Q: What does r²SCAN+U give for monoclinic CsLiCeCl5 (C2/c)?
A: The maximum sphere-projected spin moment is 0.99 μB, the average spin splitting in the highest 1 eV of occupied states is 0.000 eV, the mean spin-splitting energy over the first 1 eV of the unoccupied bands is 0.002 eV and the energy difference E_non-AM − E_AM between the most stable non-altermagnetic and altermagnetic orders is 0.0 meV per magnetic atom.

Task: estimate the DFT (r2SCAN) result for tetragonal Fe2WAl (P4/mmm).
Answer: maximum sphere-projected spin moment 2.13 μB

Q: What does r²SCAN+rVV10 give for C24H18Cl4Mn2N12 (P-1)?
A: The maximum sphere-projected spin moment is 4.18 μB.

Task: estimate the r²SCAN+rVV10 result for hexagonal GdScH2Br4 (P-6m2).
Answer: maximum sphere-projected spin moment 6.82 μB

Task: estimate the DFT (r2SCAN) result for tetragonal Zr4NiSi (P4/mcc).
Answer: maximum sphere-projected spin moment 0.11 μB

Q: What does DFT (r2SCAN) give for orthorhombic MnPd8Sb2 (Imm2)?
A: The maximum sphere-projected spin moment is 4.29 μB.

Q: What does DFT (r2SCAN) give for Sc8TiGa2 (C2/m)?
A: The maximum sphere-projected spin moment is 1.33 μB.

Q: What does DFT (r2SCAN) give for cubic Pd3CrSe4 (P-43m)?
A: The maximum sphere-projected spin moment is 0.52 μB.

Task: estimate the r²SCAN+rVV10 result for rhombohedral Ti3VSe8 (R-3m).
Answer: maximum sphere-projected spin moment 1.32 μB

Task: estimate the r²SCAN+U result for monoclinic Cu2AuF6 (C2/c).
Answer: maximum sphere-projected spin moment 0.75 μB and energy difference E_non-AM − E_AM between the most stable non-altermagnetic and altermagnetic orders -26 meV per magnetic atom

Task: estimate the DFT (r2SCAN) result for tetragonal ordered MnRh2Ga0.5Al0.5 (P4/mmm).
Answer: maximum sphere-projected spin moment 3.91 μB

Q: What does DFT (r2SCAN) give for ZrMn6Ge6 (P6/mmm)?
A: The maximum sphere-projected spin moment is 2.44 μB and the energy difference E_non-AM − E_AM between the most stable non-altermagnetic and altermagnetic orders is -204 meV per magnetic atom.
Experiment gives it an ordered moment of 2.06 μB (for Mn, 300 K, neutron powder diffraction).

Task: estimate the r²SCAN+rVV10 result for rhombohedral YbBiBr6 (R3).
Answer: maximum sphere-projected spin moment 0.79 μB

Q: What does DFT (r2SCAN) give for orthorhombic Ba2RhO5 (Pnma)?
A: The maximum sphere-projected spin moment is 1.14 μB and the energy difference E_non-AM − E_AM between the most stable non-altermagnetic and altermagnetic orders is -21 meV per magnetic atom.

Q: What does DFT (r2SCAN) give for Mn2Au8Al (C2/m)?
A: The maximum sphere-projected spin moment is 4.26 μB.

Task: estimate the DFT (r2SCAN) result for V6Zn7 (R-3m).
Answer: maximum sphere-projected spin moment 2.16 μB